Simulation summary

C1 Mo2 Pr1 Si2 (space group P4/mmm), -1.5% equibiaxial strain in (001) | r2SCAN+rVV10 | mean atomic volume 15.8 Å³ per atom; vs measured: unstrained C1 Mo2 Pr1 Si2 (P4/mmm): volume 16.01 Å³/atom (295 K, diffraction)
Al4 Fe5 Pb1 (space group P4/mmm) | PBEsol | ΔE_f -0.09 eV per atom